Calculated properties

PET-OMat-S (machine-learned potential) predicts that rhombohedral Pb5Mg2Se2Te5 (R3m) has a mean atomic volume of 40.7 Å^3/atom.
PET-MAD-S 1.6 (machine-learned potential) gives tetragonal La5SbBi4 (I4/m) (uniaxial strain ∥ [001]: +2%) a mean atomic volume of 37.1 Å^3/atom.
LDA predicts that cubic NbCu (Pm-3m) has a mean atomic volume of 14.5 Å^3/atom.
PET-MAD-S 1.6 (machine-learned potential) gives tetragonal Al4Ti (I4/m) a mean atomic volume of 16.0 Å^3/atom.
HSE06 gives monoclinic AlLiCu4 (C2/m) a mean atomic volume of 12.5 Å^3/atom.
PBEsol predicts that rhombohedral Zn2CdMgS4 (R3m) (under biaxial strain of -0.75% in the (0001) plane) has a mean atomic volume of 21.2 Å^3/atom.
r2SCAN predicts that monoclinic Sn4Cu3Ag9 (Pm) has a mean atomic volume of 17.7 Å^3/atom.
r2SCAN gives InNbO4 (P2/c) (+2% biaxial strain in the (001) plane) a mean atomic volume of 12.4 Å^3/atom. In experiments on unstrained InNbO4 (P2/c), the volume is 11.96 Å³/atom (diffraction).
LDA gives monoclinic NiOF3 (C2/m) a mean atomic volume of 10.5 Å^3/atom.
PBEsol gives cubic YCd (Pm-3m) a mean atomic volume of 25.1 Å^3/atom. As measured, it has a volume of 25.72 Å³/atom (diffraction).
PBEsol predicts that tetragonal Ni2Mo2W (I4mm) (uniaxial strain ∥ [001]: -2.4%) has a mean atomic volume of 13.3 Å^3/atom.
PBEsol predicts that trigonal Cu3MgS3Te (P3m1) has a mean atomic volume of 19.9 Å^3/atom.
r2SCAN gives hexagonal WNiSb2 (P63/mmc) a mean atomic volume of 18.7 Å^3/atom.
Stillinger-Weber (force field) gives monoclinic Zn4CdSeTe4 (Cm) a mean atomic volume of 28.2 Å^3/atom.
PBEsol gives monoclinic NbW2ZrC4 (C2/m) a mean atomic volume of 11.0 Å^3/atom.
PET-OMAD-S (machine-learned potential) gives NaLaTi2O6 (P4/mmm) (+2% biaxial strain in the (100) plane) a mean atomic volume of 12.0 Å^3/atom.